Calculated properties

Calculations on SrAgIBr₅ in P1, #1 with PET-OMAD-S (machine-learned potential) yield a formation energy of -0.96 eV/atom.
With DFT-HSE06, we obtain for SrCaMgSe3 in C2/c a calculated band gap of 3.17 eV.
Calculations on CdZn₃Se₂Te₂ in Pm, #6 with PET-OMat-S (machine-learned potential) yield a formation energy of -0.56 eV/atom.
With MACE-MPA-0 (machine-learned potential), we obtain for BaS₂ in Immm, #71 (remark: without LO-TO splitting) a highest zone-center phonon frequency of 451 cm-1. When BaS2 (C2/c) is measured, the highest zone-centre phonon is 474 cm⁻¹ (nanostructure, Raman).
With DFT (LDA), we obtain for Mg₂AgPtSb₂ in P4̄m2, #115 a volume of 20.8 Å³/atom.
With DFT-r2SCAN, we obtain for YAlN2 in C2/m a transverse speed of sound in a polycrystal of 3.822 km/s and an elastic Debye temperature of 527.3 K.
Calculations on Ti4AgC2Sb in P-6m2 with vdW-DF2 yield a density of states within about 0.2 eV of the Fermi level of 0.777 states/eV per atom.
With DFT (LDA), we obtain for CsPdO6Br in P312 a formation energy of -0.63 eV/atom.
Calculations on Na₃HgF₆ in R3, #146 (at 4 GPa) with DFT-HSE06 (remark: doubtful: the average over energy may be far from the value at the Fermi level itself, and can even change the other way) yield a density of states within about 0.2 eV of the Fermi level of 0.904 states/eV per atom.
Calculations on Y₂CS in P6₃/mmc, #194 with DFT-PBEsol (remark: without LO-TO splitting) yield a highest zone-center phonon frequency of 537 cm-1.
Calculations on Cu3VS2Te2 in Cmm2 with DFT-HSE06 yield a calculated band gap of 1.29 eV.
With DFT-PBEsol, we obtain for MoCo₂B₂ in I4/mmm, #139 a resistivity times mean free path, ρλ (in the basal plane) of 9.627 10⁻¹⁶ Ω m², a resistivity times mean free path, ρλ (along c) of 4.953 10⁻¹⁶ Ω m², a Poisson's ratio (Hill average) of 0.257, a longitudinal speed of sound in a polycrystal of 8.165 km/s, a transverse speed of sound in a polycrystal of 4.669 km/s and an elastic Debye temperature of 739.4 K.
Calculations on SnPbGe₄S₂Te₄ in Cm, #8 with TASK (remark: doubtful) yield a mean electron effective mass of 0.15 m_e.
Calculations on HfMoPtS₆ in P3m1, #156 with rVV10 yield a lowest optical phonon at the zone centre (negative if imaginary) of 23.86 cm⁻¹.
With PET-OMAD-S (machine-learned potential), we obtain for Cr3Si-type Mo₃Si a shear modulus (Hill average) of 136.8 GPa, a Young's modulus (Hill average) of 346.5 GPa, an elastic constant C11 of 486.6 GPa, an elastic constant C12 of 128.4 GPa, an elastic constant C44 of 114.1 GPa and a Poisson's ratio (Hill average) of 0.267. When Mo3Si (Pm-3n) is measured, the Young's modulus is 294.2 GPa (293 K), the C11 is 505 GPa (single crystal, nanoindentation) and the C44 is 130 GPa (single crystal, nanoindentation).
With DFT-r2SCAN, we obtain for monoclinic Ga₂S₃ in Cc, #9 a lowest optical phonon at the zone centre (negative if imaginary) of 73.88 cm⁻¹.